Computed values

Crystal & Space group & Method & Volume [A^3/atom] & experiment \\
\hline
Ni2Pt & I4/mmm & EAM (force field) & 11.8 & - \\
Ge2HfN8Si3 & Pm & DFT-PBEsol & 12.1 & - \\
GeIrPtSi & P2_1/m & DFT-PBEsol & 15.1 & - \\
HfN8PbSi4 & P1 & SevenNet-l3i5 (machine-learned potential) & 11.4 & - \\
InS & P6_3/mmc & r2SCAN+D3(BJ) & 26.5 & InS (Pnnm): volume 23.29 Å³/atom (diffraction) \\
AlGa3P4 & P-43m & PET-MAD-S 1.6+D3(BJ) (machine-learned potential) & 20.0 & - \\
R-Nb2O5 & C2/m & DFT-PBEsol & 13.9 & volume 14.64 Å³/atom (diffraction) \\
MnP-type PtSi & - & PET-MAD-S 1.6 (machine-learned potential) & 15.2 & volume 14.95 Å³/atom (diffraction) \\